Computed values

We ran HSE06@PBE on BN in F-43m (-1% biaxial strain in the (001) plane) and found that its calculated band gap is 5.8 eV. In experiments on unstrained BN (zincblende, F-43m), the band gap is 6.4 eV (300 K).
We ran PW91 on Cs2TiCl6 in Fm-3m and found that its calculated band gap is 2.3 eV. Experimentally, Cs2TiCl6 (Fm-3m) has an optical gap of 2.54 eV (film, optical absorption onset).
We ran HSE06@PBE on trigonal Cd₄S₃Se₃Zn₂ in P3m1 (under +1.5% shear between [112̄0] and [0001]) and found that its calculated band gap is 1.6 eV.
We ran DFT (PBE) on tetragonal trisodium vanadate in I4̄2m (under biaxial strain of +2.4% in the (001) plane) and found that its calculated band gap is 3.8 eV.
When orthorhombic AuCsO in Cmcm is calculated with GW (G₀W₀@PBE), the calculated band gap is 2.3 eV.
We ran GFN1-xTB (tight binding) on ZrTi3O8 in C222 (-2.4% uniaxial strain along [001]) and found that its calculated band gap is 1.7 eV.
When Na2TaBiO6 in P4/mmm is calculated with DFT (PBE), the calculated band gap is 0.0 eV.
We ran DFT-LDA on trigonal S₂Se₂SnTi in P3m1 (remark: doubtful: the gap is so narrow that the bands may be crossed or inverted) and found that its calculated band gap is 0.0 eV.
We ran HSE06 hybrid DFT on triclinic CoCuH₄O₄ in P1̄ and found that its calculated band gap is 3.0 eV.
We ran r2SCAN meta-GGA on vacancy-ordered double perovskite cesium hexaiodoplatinate (under biaxial strain of +1.6% in the (111) plane) and found that its calculated band gap is 0.8 eV. Experimentally, unstrained Cs2PtI6 (Fm-3m) has an optical gap of 1.3 eV (powder, UV-vis-NIR with integrating sphere).
We ran DFT-LDA on trigonal CuSn₆Ti₁₀ in P3̄1m (under +3% shear between [11̄00] and [112̄0]) and found that its calculated band gap is 0.0 eV.
When tetragonal Ge₂SiSn in P4̄m2 (+3.6% uniaxial deformation along [001]) is calculated with r2SCAN meta-GGA, the calculated band gap is 0.2 eV.
When tiemannite (mercuric selenide) (at a pressure of 2 GPa) is calculated with r2SCAN meta-GGA, the calculated band gap is 0.0 eV. As measured, HgSe (F-43m) at ambient pressure has a band gap of 0.0 eV (zero-gap material).
We ran HSE06@PBE on trigonal Ga₄S₃Se in P3m1 (under biaxial strain of -0.8% in the (0001) plane) and found that its calculated band gap is 2.2 eV.
When trigonal Al₃AsInN₃ in P3m1 is calculated with PBE+D3(BJ), the calculated band gap is 0.0 eV.
When rhombohedral gallium(III) phosphide in R3̄m (at a pressure of 12 GPa) is calculated with HSE06@PBE, the calculated band gap is 1.3 eV. As measured, GaP (F-43m) at ambient pressure has a band gap of 2.2 eV.
When rhombohedral IGZO in R3m is calculated with HSE06 hybrid DFT, the calculated band gap is 3.0 eV. In the lab, InGaZnO4 (R-3m) shows a band gap of 3.5 eV (single crystal).
When Li2ClF in P4/mmm (+1.5% uniaxial strain along [100]) is calculated with HSE06@PBE, the calculated band gap is 7.9 eV.
We ran r2SCAN meta-GGA on rhombohedral AlGaPSb in R3m (under biaxial strain of -1% in the (0001) plane) and found that its calculated band gap is 0.6 eV.
When tetragonal Al₂LaLuO₆ in P4/mmm is calculated with HSE06@PBE, the calculated band gap is 4.9 eV.
When ZrO2 in P42/nmc (+1% uniaxial strain along [100]) is calculated with HSE06@PBE, the calculated band gap is 6.1 eV. As measured, unstrained ZrO2 (tetragonal, P42/nmc) has a band gap of 5.8 eV.
When CuAu-ordered AsGa₂P in P4̄m2 is calculated with HSE06 hybrid DFT, the calculated band gap is 1.9 eV. Measurements on AsGa2P (alloy, F-43m) find a band gap of 2.0 eV (300 K).
When alpha-lithium metaaluminate in R3̄m (under biaxial strain of +1% in the (0001) plane) is calculated with HSE06@PBE, the calculated band gap is 8.0 eV.
We ran GW (G₀W₀@PBE) on cubic perovskite calcium hafnate in Pm3̄m (at a pressure of 1.5 GPa) and found that its calculated band gap is 5.3 eV.
We ran GW (G₀W₀@PBE) on tetragonal HfS₄Zr in P4̄m2 and found that its calculated band gap is 1.3 eV.
We ran r2SCAN meta-GGA on orthorhombic N₂NbTa in Imm2 and found that its calculated band gap is 0.6 eV.
When rhombohedral AlInO₃ in R3c (+2% biaxial strain parallel to (0001), zero out-of-plane strain) is calculated with HSE06@PBE, the calculated band gap is 3.8 eV.
We ran DFT (PBEsol) on orthorhombic Fe₃Ni₃O₈ in Imm2 (+0.8% uniaxial deformation along [001]) (remark: doubtful) and found that its calculated band gap is 0.0 eV.
When rhombohedral O₂PbSn in R3m (under biaxial strain of -3% in the (0001) plane) is calculated with HSE06@PBE, the calculated band gap is 1.7 eV.
We ran DFT (PBEsol) on Mn2Fe2Co in Cm (+2.4% biaxial strain in the (001) plane) (remark: doubtful) and found that its calculated band gap is 0.0 eV.
When Ga4TeSe3 in P3m1 (-0.5% uniaxial strain along [0001]) is calculated with HSE06@PBE, the calculated band gap is 1.0 eV.
We ran DFT (PBE) on orthorhombic O₈TiZr₃ in Amm2 and found that its calculated band gap is 2.8 eV.